Q: What does r²SCAN+D3(BJ) give for monoclinic ZrS3 (P2_1/m, #11) (+3% axial strain along [010] at fixed cross-section)?
A: The lowest optical-branch frequency at the BZ center (negative for an imaginary mode) is 80.54 1/cm.

Q: What does DFT-LDA give for monoclinic In2Ga2N3As (Cm, #8) (remark: doubtful: it includes the strain energy of another functional's geometry)?
A: The formation energy per atom is -0.15 eV/atom.

Task: estimate the HSEsol result for rhombohedral Pb2IrBiO6 (R-3, #148).
Answer: density of states within about 0.2 eV of the Fermi energy 0.351 states/eV per atom

Task: estimate the DFT-LDA result for rhombohedral MnAlH6 (R-3, #148).
Answer: density of states within about 0.2 eV of the Fermi energy 0.469 states/eV per atom, spin polarization ratio near the Fermi energy -87.27 % and maximum atom-resolved spin moment 1.581 Bohr magnetons

Q: What does r²SCAN+D3(BJ) give for rhombohedral ZrTi2Se6 (R-3, #148) (+1.5% (0001) biaxial strain)?
A: The strain energy Es is 4.190 meV/atom and the mean in-plane stress (negative in compression) is 1.970 GPa.

Task: estimate the MACE-MPA-0 (machine-learned potential) result for rhombohedral ZnAlInTiO6 (R3, #146).
Answer: elastic-constant Debye temperature TD 501.4 K

Q: What does SOGGA give for orthorhombic Y2PtAg (Amm2, #38)?
A: The density of states within about 0.2 eV of the Fermi energy is 0.626 states/eV per atom and the average band velocity magnitude at EF is 4.492 10⁵ m/s.

Q: What does PET-OMAD-S (machine-learned potential) give for ZrTi4NbN6 (P3m1)?
A: The volume per atom is 9.9 A^3/atom.

Q: What does BEEF-vdW give for MoNi3 (P63/mmc)?
A: The formation energy per atom is -0.02 eV/atom.

Task: estimate the DFT (r2SCAN) result for tetragonal CsNa2CuS2 (I4/mmm, #139).
Answer: cell parameter a 4.957 Å, lattice parameter c 13.57 Å, density 3.054 g/cm³, average nearest-neighbor distance ⟨dNN⟩ 2.569 Å and average distance from Cs to its 4 nearest neighbors 3.505 Å

Q: What does DFT (PBEsol) give for zinc-blende HgSe (biaxially strained by +2% in the (110) plane, cell otherwise fixed) (remark: without LO-TO splitting)?
A: The highest optical phonon frequency at Γ is 113 1/cm.
Experimentally, unstrained HgSe (F-43m) has a highest zone-centre phonon of 133 cm⁻¹ (90 K, Raman scattering).

Q: What does r²SCAN+D3(BJ) give for tetragonal Cs2ZnCl2Br2 (I4/mmm, #139)?
A: The hole effective mass mh* harmonically averaged over directions is 2.040 m0.

Task: estimate the PET-MAD-S 1.6 (machine-learned potential) result for trigonal BGa3Al4N8 (P3m1, #156) (remark: without LO-TO splitting).
Answer: highest optical phonon frequency at Γ 1133 1/cm

Task: estimate the rVV10 result for trigonal Hf3S5Te (P3m1, #156).
Answer: bulk modulus 37 GPa

Task: estimate the DFT (r2SCAN) result for MnZrO3 (R-3).
Answer: maximum atom-resolved spin moment 4.345 Bohr magnetons

Q: What does HSE06+D3(BJ) give for TaWV2S8 (Pmm2) (+0.8% biaxial strain in the (010) plane)?
A: The magnetization M is 0.23 μ_B/atom.